Compound & Space group & System & measured & Method & Remark & Result \\
\hline
HfCr4C5 & R-3m, no. 166 & - & - & PBEsol & - & ΔHf -0.1 eV atom⁻¹ \\
Al3P2Sb & P3m1, no. 156 & - & - & r2SCAN & - & mean atomic volume 23 A^3/atom \\
PdBr2 & C2/c, no. 15 & applied [001]–[010] shear of +1.2% & - & LDA & - & strain-induced change in total energy 0.074 meV/atom; σ_shear 0.084 GPa \\
ZrMoS4 & P-6m2 & - & - & GFN1-xTB (tight binding) & doubtful: it relaxed to a cell whose proportions differ from the given one's by over 8% & G_VRH 20.30 GPa; Hill-averaged Young's modulus 54.04 GPa; elastic modulus C11 128.2 GPa; elastic modulus C12 54.90 GPa; elastic modulus C13 17.01 GPa \\
CaIrO3 & Cmcm, no. 63 & under 12 GPa & CaIrO3 (Cmcm): a = 3.147, b = 9.866, c = 7.302 Å (diffraction, on the paper's own axes) & PBE & - & lattice constant a 3.160 Å; b 9.557 Å; c-axis lattice parameter 7.237 Å; volumetric mass density 8.518 g/cm3; mean NN distance 2.058 Å; shortest O–neighbor distance in the first coordination shell 1.960 Å \\
RuPt2Ni2Si4 & P3m1, no. 156 & - & - & RPBE & - & ΔHf -0.3 eV atom⁻¹ \\
RhCo & Fd-3m, no. 227 & - & - & SevenNet-l3i5 (machine-learned potential) & - & ΔHf 0.1 eV atom⁻¹ \\
CdBr2 & - & atomically thin sheet & - & PBE0@PBE & - & computed lowest direct bandgap 5.277 eV \\
PbGe3 & P-6m2, no. 187 & at the lattice parameters of SnGe3 & - & PBEsol & - & mean NN distance 2.478 Å; ⟨d⟩ from the Pb site to its 4 NNs 2.685 Å \\
MoO3 & Pna21 & +1.5% shear strain between [001] and [010] & - & PET-MAD-S 1.6 (machine-learned potential) & - & strain-induced change in total energy 0.537 meV/atom; σ_shear 0.829 GPa \\
WS2 & P63/mmc, no. 194 & (0001) plane strained biaxially by +3.6% & - & vdW-DF-cx & - & strain-induced change in total energy 39.95 meV/atom; mean in-plane normal stress in the tension-positive convention 9.480 GPa \\
Sr2CoVO6 & P4/mmm, no. 123 & - & - & PET-OMat-S (machine-learned potential) & without LO-TO splitting & top zone-centre optical mode 601 cm^-1 \\
tetragonal BaNi2As2 & - & under 1.5 GPa & - & PBE & - & dilatation ΔV/V -2.237 % \\
V11CrB8 & P2/m, no. 10 & - & - & PBE & - & maximum atom-resolved spin moment 0.000 Bohr magnetons \\
WPtS4 & C2/m, no. 12 & under 3 GPa & - & r2SCAN+D3(BJ) & - & mean atomic volume 18 A^3/atom \\
wurtzite GaP & P63mc, no. 186 & - & GaP (F-43m): highest zone-centre phonon = 364.2 cm⁻¹ (far-infrared ellipsometry) & PBE & without LO-TO splitting & top zone-centre optical mode 354 cm^-1 \\
Ag11CuSn4 & Amm2, no. 38 & (001) plane strained biaxially by +0.8% & - & PBE & - & lattice constant a 4.838 Å; b 12.13 Å; c-axis lattice parameter 10.44 Å; volumetric mass density 9.354 g/cm3; mean NN distance 2.948 Å; shortest Sn–neighbor distance in the first coordination shell 2.945 Å \\
Sn7C & P3m1, no. 156 & - & - & TPSS & doubtful & density of electronic states g(E) within roughly 0.2 eV on either side of the Fermi level 0.319 states/eV per atom \\
ordered In1.5Ga1.5NAs2 & Pm, no. 6 & - & - & vdW-DF & - & ΔHf -0.1 eV atom⁻¹ \\
MnFePtPd & Cmmm, no. 65 & - & - & WC & - & magnetization M 1.8 μ_B/atom \\
MnCoPd3Pt3 & P-4m2 & - & - & SevenNet-l3i5 (machine-learned potential) & - & mean atomic volume 15 A^3/atom \\
TeO3 & R-3c & - & band gap = 3.25 eV (VF3-type rhombohedral (phase I, beta-TeO3), powder) & r2SCAN+rVV10 & - & computed energy band gap 2.0 eV \\
BAlAsSb & Pmm2 & +1.5% uniaxial strain along [010] & - & PBEsol & - & maximum first-shell As–neighbour separation r_max 2.442 Å; mean lateral strain ε_lat -0.322 % \\
ordered BaZr0.5Hf0.5O3 & Fm-3m, no. 225 & - & - & MS2 & - & CBM effective mass 0.49 m0 \\
ordered LiAl0.5In0.5Te2 & I-4, no. 82 & - & - & HSE06@PBE & - & computed lowest direct bandgap 2.580 eV \\
BiSb3Te6 & Cm, no. 8 & (100) plane strained biaxially by +2.4% & - & PBE+D3(BJ) & - & lattice constant a 19.61 Å; b 4.403 Å; c-axis lattice parameter 7.636 Å; volumetric mass density 6.804 g/cm3; mean NN distance 3.057 Å; shortest Bi–neighbor distance in the first coordination shell 3.092 Å \\
NaCl-type BaTe & - & uniaxial strain ε = +2.4% along [001] & - & PBEsol & without LO-TO splitting & top zone-centre optical mode 99 cm^-1 \\
cubic perovskite KNbO3 & - & - & - & PBE & - & energy relative to the P4mm phase 11.50 meV/atom \\
PtSSe & P-6m2, no. 187 & at the lattice parameters of MoSSe & - & PBE+D3(BJ) & without LO-TO splitting & top zone-centre optical mode 303 cm^-1 \\
YZn5 & P6/mmm & - & volume = 17.00 Å³/atom (diffraction) & LDA & - & mean atomic volume 15 A^3/atom \\
Nb5S4 & I4/m & - & - & PET-OMat-S (machine-learned potential) & - & min. optical phonon freq. at Γ (imag. as negative) 134.3 cm^-1 \\
Ti2Mn3Si & P63/mmc, no. 194 & - & - & PBE & - & magnetization M 0.0 μ_B/atom \\